At the PBE level, m-lithium zirconate shows a separation of the closest pair of atoms of 2.057 angstrom.
At the optB86b-vdW level, a 2D sheet of SnPtS2Se2 [C2/m] (2 layers) shows an ionization potential of 5.85 eV.
According to r2SCAN, BeMg2S2Se [P3m1] has a calculated widest DOS gap near the Fermi level E_F of 3.167 eV and a calculated HOMO-LUMO energy gap ΔE_HL of 3.167 eV.
According to PBEsol, a film with its surfaces parallel to the (11-20) planes of MgLu (about 10 Å thick) has a lattice parameter a of 5.509 angstrom, a lattice constant b of 5.681 angstrom, a ⟨d_NN⟩ of 3.210 angstrom and a separation of the outermost nuclei along the surface normal of 8.276 angstrom.
At the LDA level, InAlGa3Sb5 [Pm] shows an average volume per atom of 29.1 A^3/atom.
At the HSE06 level, the (110) facet of magnesium telluride (MgTe) [F-43m] (20.7 Å film) shows a calculated bandgap energy of 3.19 eV. In the lab, bulk MgTe (F-43m) shows a band gap of 3.6 eV.
According to PBE, the (100) facet of Co2GeSi [P21] (9.1 Å film) has a workfunction of 4.51 eV.
According to PBEsol, rock-salt strontium telluride has a ΔE_f of -1.74 eV/atom.
At the PBE level, the (11-20) facet of AuPdSn2 [P-3m1] (6.3 Å film) shows a workfunction of 4.16 eV.
At the PBEsol level, a neutral Zn vacancy in CdZnSn2O6 [R3] (40-atom cell) shows a mean outward NN displacement Δr around the defect of 0.116 angstrom and a displacement d_max of the most displaced host atom of 0.151 angstrom.
According to HSE06@PBE, the (100) facet of monoclinic gallium oxide (6.1 Å film) has a CBM depth below vacuum of 4.72 eV. In experiments on it, the electron affinity is 4 eV (single crystal, (100) face, photoemission spectroscopy).
According to LDA, ZnInAlS4 [I-4] has a lattice parameter a of 5.214 angstrom and a cell length c of 10.82 angstrom.